Q: What does PET-MAD-S 1.6+D3(BJ) (machine-learned potential) give for SbSeI (Pnma) (+1.5% biaxial strain in the (001) plane)?
A: The cell volume per atom is 32.4 Å^3/atom.
Experiment gives unstrained SbSeI (Pnma) a volume of 31.15 Å³/atom (diffraction).

Q: What does r²SCAN give for Mn4NO (I4_1md) (remark: not the ground state; doubtful: it relaxed to a cell whose proportions differ from the given one's by over 8%)?
A: The cell volume per atom is 12.7 Å^3/atom.

Q: What does MEAM (force field) give for MnFe3Ni8 (Fmmm)?
A: The cell volume per atom is 11.4 Å^3/atom.

Q: What does r²SCAN give for Ta12SnRh3 (Fm-3)?
A: The cell volume per atom is 17.4 Å^3/atom.

Q: What does MACE-MPA-0 (machine-learned potential) give for LaSnSbO6 (P312)?
A: The cell volume per atom is 14.6 Å^3/atom.

Q: What does PET-OMat-S (machine-learned potential) give for Sn3Ge2C7 (P3m1)?
A: The cell volume per atom is 13.5 Å^3/atom.

Q: What does r²SCAN+D3(BJ) give for Hf2SnS5Se (P3m1) (+3% biaxial strain in the (0001) plane)?
A: The cell volume per atom is 23.9 Å^3/atom.

Q: What does r²SCAN give for CaHF (P4/nmm)?
A: The cell volume per atom is 13.4 Å^3/atom.

Task: estimate the HSEsol result for Ti2C (P-3m1).
Answer: cell volume per atom 12.8 Å^3/atom

Q: What does SevenNet-0 (machine-learned potential) give for SnGe4S3Te2 (I4mm)?
A: The cell volume per atom is 25.7 Å^3/atom.

Task: estimate the MACE-MPA-0 (machine-learned potential) result for Ti5Mo6Cu (Immm).
Answer: cell volume per atom 15.5 Å^3/atom

Q: What does r²SCAN give for Cr2O (Pbcn)?
A: The cell volume per atom is 9.6 Å^3/atom.